Calculations on orthorhombic CaSrTi2O6 [Pmm2] with r2SCAN yield an effective mass of electrons of 0.70 m_e. Calculations on a two-dimensional structure of titanium tribromide (constrained to the TiCl3 lattice) with PBEsol yield a net magnetization of 0.25 μB/atom. With PBE, we obtain for cubic silver oxide (ε_[110] = -0.8%, uniaxial) a lowest optical phonon frequency at Γ (imaginary shown as negative) of 44.54 cm⁻¹. With PBE+D3(BJ), we obtain for hexagonal B2NP [P-6m2] a formation energy from the elements of 0.16 eV atom⁻¹. Calculations on Ge2STe [P4/mmm] with PBEsol (remark: doubtful: it includes the strain energy of another functional's geometry) yield a formation energy from the elements of -0.07 eV atom⁻¹. With PBE, we obtain for rhombohedral Cs2CdS2O6 [R-3m] (at 6 GPa) an atomic volume of 16.6 Å3/atom. With r2SCAN, we obtain for trigonal Cd4SSeTe2 [P3m1] (ε_[0001] = +1%, uniaxial) a calculated direct band gap of 0.545 eV. With PBE, we obtain for monoclinic MgSc6HfO12 [C2] ((001) in-plane biaxial strain of -1.5%) a unit cell dimension a of 11.53 Å, a cell length b of 9.025 Å, a unit-cell parameter c of 5.862 Å, a mass density of 3.925 g/cc, an average distance from each atom to its closest neighbor of 1.986 Å and a d_min(Mg–first shell) of 2.113 Å. With LDA, we obtain for monoclinic Ni3Al4 [C2/m] (remark: doubtful: it includes the strain energy of another functional's geometry) a formation energy from the elements of -0.41 eV atom⁻¹. With PBE, we obtain for Pt10In2CS [Pmmm] (at 6 GPa) a unit cell dimension a of 4.069 Å, a cell length b of 6.982 Å, a unit-cell parameter c of 7.548 Å, a mass density of 17.23 g/cc, an average distance from each atom to its closest neighbor of 2.477 Å and a d_min(In–first shell) of 2.757 Å. With PBE, we obtain for CuAu-ordered GaAlAs2 [P-4m2] (+1% biaxial strain in the (001) plane) a unit cell dimension a of 4.103 Å, a unit-cell parameter c of 5.680 Å, a mass density of 4.282 g/cc, an average distance from each atom to its closest neighbor of 2.492 Å, a d_min(Ga–first shell) of 2.501 Å and a d_max from Ga to its first coordination shell of 2.501 Å. With PBEsol, we obtain for tetragonal CdZnTe2 [P-4m2] ((110) in-plane biaxial strain of +2.4%) a hole conductivity effective mass (directional harmonic mean) of 0.139 m_e, a strain energy of 5.466 meV atom⁻¹ and an average in-plane stress (σxx + σyy)/2 (tensile > 0) of 1.154 GPa. With PBEsol, we obtain for a two-dimensional structure of WMo3O12 (+0.5% in-plane uniaxial strain perpendicular to the shortest lattice vector) (remark: doubtful) an E_vac − E_VBM of 8.07 eV. Calculations on BaSrZr2O6 [Amm2] with RPBE yield an atomic volume of 15.2 Å3/atom. Calculations on rhombohedral Sc2Fe17C3 [R-3m] (ε_[0001] = +2.4%, uniaxial) with revTPSS yield a mean density of states in a window of roughly ±0.4 eV centred on EF of 0.843 states/eV per atom, an electron spin polarization in an energy window around EF of -9.53 % and a max. atomic spin moment ms of 2.477 μB. With PBE, we obtain for cubic Sc3BSn [Pm-3m] an isotropic aggregate VP of 6.353 km s⁻¹, a transverse wave speed cT in a polycrystalline solid of 3.985 km s⁻¹ and a Debye temperature (elastic) of 479.8 K. Calculations on MgS3 [Pmm2] with r2SCAN (remark: doubtful) yield a mean density of states in a window of roughly ±0.2 eV centred on EF of 0.122 states/eV per atom. With PBEsol, we obtain for hexagonal TaMnSi [P-62m] a formation energy from the elements of -0.61 eV atom⁻¹. With r2SCAN, we obtain for orthorhombic WMoGeSi3 [Amm2] (ε_[001] = -2.25%, uniaxial) a strain energy of 11.28 meV atom⁻¹ and a uniaxial stress (tension positive) of -11.96 GPa. With vdW-DF-cx, we obtain for monoclinic ScB2N3 [Cm] (constrained to the AlB2N3 lattice) a calculated direct band gap of 0.588 eV. With SCAN, we obtain for monoclinic In3AlAs4 [Pm] (remark: doubtful: it includes the strain energy of another functional's geometry) a ΔE relative to the Cm ordered structure (42% unlike pairs) of 5.159 meV atom⁻¹. With r2SCAN, we obtain for 2H-CuInO2 [P63/mmc] a calculated direct band gap of 0.975 eV. Calculations on orthorhombic Hf2ZrSnO8 [Cmmm] (at 6 GPa) with PBE yield a hole conductivity effective mass (directional harmonic mean) of 1.848 m_e. With r2SCAN, we obtain for tetragonal TiCu [P4/nmm] a mean density of states in a window of roughly ±0.2 eV centred on EF of 0.546 states/eV per atom and a mean Fermi speed of 4.051 10⁵ m/s. Calculations on orthorhombic Sr4Co6SO16 [Fmm2] with PBE+U yield a net magnetization of 0.00 μB/atom. Calculations on tetragonal Pb2TiHfO6 [P4/mmm] (at 2 GPa) with r2SCAN yield an atomic volume of 13.0 Å3/atom. Calculations on vacancy-ordered double perovskite Cs2SnCl6 [Fm-3m] (+2.4% biaxial strain in the (001) plane, other dimensions held) with GLLB-SC (remark: doubtful) yield a hole conductivity effective mass (directional harmonic mean) of 2.575 m_e. Calculations on alpha-boron (ε_[1-100] = +1.5%, uniaxial) with AM05 yield an atomic volume of 7.2 Å3/atom. As measured, unstrained B (R-3m) has a volume of 7.32 Å³/atom (diffraction). With r2SCAN, we obtain for monoclinic SnSi2O6 [C2] (at 1.5 GPa) a calculated direct band gap of 4.321 eV. Calculations on rhombohedral InAlO3 [R32] with PBE yield a single-crystal elastic constant C33 of 285.2 GPa, a single-crystal elastic constant C44 of 75.58 GPa, a polycrystalline Poisson's ratio ν (Hill average) of 0.304, an isotropic aggregate VP of 7.201 km s⁻¹, a transverse wave speed cT in a polycrystalline solid of 3.823 km s⁻¹ and a Debye temperature (elastic) of 573.5 K. With PBEsol, we obtain for copper a unit cell dimension a of 3.566 Å, a mass density of 9.310 g/cc and an average distance from each atom to its closest neighbor of 2.521 Å. In experiments on it, a = 3.603 Å and the density is 8.96 g/cm³ (fc cubic, 293 K). Calculations on Pb2RuSnO6 [P4/mmm] (at 15 GPa) with MACE-MPA-0 (machine-learned potential) yield an atomic volume of 12.4 Å3/atom.